With HSEsol, we obtain for InGaSb2 [P3m1] (+2% uniaxial strain along [11-20]) (remark: doubtful: the step to a band edge, which was taken from another method's bands, may not hold here) a computed band gap of 0.00 eV. In experiments on unstrained Ga0.5In0.5Sb (alloy, F-43m), the band gap is 0.34 eV.
With PBEsol, we obtain for Hg5S4Se [R3m, #160] a computed band gap of 0.00 eV.
Calculations on YScGaN3 [Imm2, #44] with PBEsol yield a hole mass (harmonic mean over directions) of 0.437 m_e.
Calculations on PbAl2HfO6 [I-42m, #121] (external pressure of 10 GPa) with r2SCAN yield a computed band gap of 2.63 eV.
Calculations on Sn3N4 [P31c, #159] with PET-OMat-S+D3(BJ) (machine-learned potential) yield an elastic constant C44 of 40.30 GPa.
With LDA, we obtain for InLi3O2 [Cmme] (remark: doubtful: it relaxed to a cell whose proportions differ from the given one's by over 8%) a density of states within about 0.4 eV of the Fermi level of 0.166 states/eV per atom.
With PBE, we obtain for chalcopyrite ZnGeP2 a lattice constant a of 5.500 Å, a lattice constant c of 10.84 Å, a density of 4.049 g/cm³ and a mean distance to the nearest neighbour of 2.365 Å. In the lab, ZnGeP2 (I-42d) shows a = 5.46, c = 10.76 Å (chalcopyrite) and a density of 4.04 g/cm³ (chalcopyrite, 298 K).
With SevenNet-0 (machine-learned potential), we obtain for Ge11Sn [P3m1, #156] a lowest optical phonon at the zone centre (negative if imaginary) of 19.40 cm⁻¹.
Calculations on LaYAl2O6 [Fm-3m, #225] with SevenNet-l3i5 (machine-learned potential) yield a lowest optical phonon at the zone centre (negative if imaginary) of -218.2 cm⁻¹.
Calculations on Pb3ZrTi2O9 [Pmm2, #25] (ε_biax = +1% in the (001) plane) with PBEsol (remark: doubtful) yield a hole mass (harmonic mean over directions) of 0.517 m_e.
With MACE-MPA-0 (machine-learned potential), we obtain for SrSnN2 [P4/nmm, #129] an energy of formation of -0.30 eV/atom.
With PBE, we obtain for CrFeCN [P3m1] (-2.4% biaxial strain in the (0001) plane) a strain normal to the (0001) plane of 4.410 %.
Calculations on AlGa2N3 [Cc, #9] (uniaxially strained by -1% along [100]) with PBEsol yield a mean electron mass of 0.22 m_e.
With PBEsol, we obtain for ScHfFe4 [F-43m, #216] a volume of 13.4 Å³/atom.
Calculations on a sheet of Zr2S3Se (+1.6% biaxial strain in its plane) with PBEsol yield an energy relative to the unstrained cell of 6.176 meV/atom and a mean in-plane stress, positive in tension of 1.709 N/m.
With PET-OMAD-S (machine-learned potential), we obtain for In [I4/mmm, #139] (external pressure of 2 GPa) (remark: doubtful: it relaxed to a cell whose proportions differ from the given one's by over 8%) a volume of 24.5 Å³/atom. As measured, In (I4/mmm) at ambient pressure has a volume of 26.14 Å³/atom (diffraction).
With HSE06, we obtain for Bi5AsSe3Te3 [P3m1] (remark: doubtful: the step to a band edge, which was taken from another method's bands, may not hold here) a computed band gap of 0.00 eV.
Calculations on PdNiAs [P-62m] (+1.2% uniaxial strain along [11-20]) with PBE yield a density of states within about 0.2 eV of the Fermi level of 0.682 states/eV per atom, an energy relative to the unstrained cell of 0.516 meV/atom and a uniaxial stress, positive in tension of 1.015 GPa.
Calculations on Pb2SnSe3 [P-3m1] with PBE yield a density of 7.270 g/cm³, a mean distance to the nearest neighbour of 3.072 Å, a lattice constant a of 4.360 Å, a lattice constant c of 10.69 Å and a mean distance from the Se site to its 6 nearest neighbours of 3.084 Å.
Calculations on a nanosheet of TiSTe (biaxially strained in plane by +2%) with r2SCAN (remark: doubtful) yield an ionization energy of 5.06 eV.
With GW (G0W0@PBE), we obtain for cubic Na2S (ε_biax = -0.5% in the (001) plane) a computed smallest direct gap of 4.196 eV.
Calculations on K2PtBr4 [P4/mmm, #123] (ε_biax = +2.4% in the (001) plane) with PBE yield an energy relative to the unstrained cell of 2.797 meV/atom and a mean in-plane stress, positive in tension of 0.530 GPa.
With PW91, we obtain for NaTl-type NaIn a computed band gap of 0.00 eV.
Calculations on Pt2Sn3 [P63/mmc, #194] with r2SCAN yield an energy of formation of -0.51 eV/atom.
Calculations on Cs3IBr2 [P-6m2, #187] with LDA (remark: without LO-TO splitting) yield a top optical phonon of 108 cm-1.
Calculations on PtNi3Ga4 [Cmmm, #65] with SevenNet-0 (machine-learned potential) (remark: doubtful: it relaxed to a cell whose proportions differ from the given one's by over 8%) yield an energy of formation of -0.41 eV/atom.
With WC, we obtain for Pb2ScNbO6 [P4/mmm] (remark: doubtful: it includes the strain energy of another functional's geometry) an energy of formation of -2.32 eV/atom.
With GFN1-xTB (tight binding), we obtain for Si2GeSn [P-4m2, #115] (ε_biax = -1% in the (110) plane) an energy relative to the unstrained cell of 1.503 meV/atom and a mean in-plane stress, positive in tension of -0.994 GPa.
Calculations on Ag [Im-3m, #229] with LAK yield a density of states within about 0.2 eV of the Fermi level of 0.271 states/eV per atom, a mean Fermi velocity of 14.81 10⁵ m/s, an elastic constant C11 of 63.58 GPa, an elastic constant C12 of 70.32 GPa and an elastic constant C44 of 40.63 GPa.
Calculations on AgCrVO4 [Cmcm, #63] with PBE+U yield a net moment of 0.57 μB/atom.
Calculations on NaMgBi [P4/nmm] with r2SCAN yield an elastic Debye temperature of 192.4 K.
With SevenNet-0+D3(BJ) (machine-learned potential), we obtain for ScSb3Se3Te3 [R3m, #160] a volume of 28.1 Å³/atom.